Simulation summary

CsZrSe2F (P21/m) by r2SCAN+rVV10 -> mean atomic volume 28.2 Å³/atom
Ca3AtO6 (No. 148) by r2SCAN -> mean atomic volume 15.2 Å³/atom
Mg2ZrTa3N6 (No. 12) by r2SCAN -> mean atomic volume 10.7 Å³/atom
Mn6CN (No. 148) by r2SCAN -> mean atomic volume 11.9 Å³/atom
Pd2SeBr2 (No. 141) by r2SCAN+rVV10 -> mean atomic volume 33.0 Å³/atom
C3HAg2N3O3 (No. 15) by r2SCAN+rVV10 -> mean atomic volume 10.9 Å³/atom
Li2MgZnAs2 (No. 115) by r2SCAN -> mean atomic volume 18.4 Å³/atom
NaCo2(SeO4)2(OH)·H2O (No. 8) by r2SCAN+U -> mean atomic volume 10.8 Å³/atom
RhIrAsO6 (No. 163) by r2SCAN -> mean atomic volume 10.1 Å³/atom
C5H4N4O (No. 14) by r2SCAN+rVV10 -> mean atomic volume 9.4 Å³/atom [experiment: volume = 10.12 Å³/atom (292 K, diffraction)]
Ba2CaPd3Sb4 (P-4m2) by r2SCAN+rVV10 -> mean atomic volume 26.4 Å³/atom
Ta2IrS6 (No. 12) by r2SCAN+rVV10 -> mean atomic volume 19.6 Å³/atom
Tl3Ge2Br2Cl5 (No. 139) by r2SCAN+rVV10 -> mean atomic volume 29.2 Å³/atom
ZnGa12Al6 (No. 148) by r2SCAN -> mean atomic volume 18.5 Å³/atom
TiRhZn (No. 99) by r2SCAN -> mean atomic volume 14.6 Å³/atom
Mg3RhGa4 (No. 12) by r2SCAN -> mean atomic volume 18.1 Å³/atom
Rh4PdIn5 (No. 123) by r2SCAN -> mean atomic volume 16.6 Å³/atom
Rb3UF7 (No. 8) by r2SCAN+U -> mean atomic volume 21.6 Å³/atom
ScRhAuZn (No. 119) by r2SCAN -> mean atomic volume 15.8 Å³/atom
SrFeO3 (No. 12) by r2SCAN+U -> mean atomic volume 14.4 Å³/atom
Li4Hf3S8 (No. 166) by r2SCAN -> mean atomic volume 20.1 Å³/atom
Y3Ge4 (No. 63) by r2SCAN -> mean atomic volume 22.2 Å³/atom
KVMo2O8 (No. 15) by r2SCAN+U -> mean atomic volume 16.6 Å³/atom
C14H16CdN2O6S (No. 15) by r2SCAN+rVV10 -> mean atomic volume 8.9 Å³/atom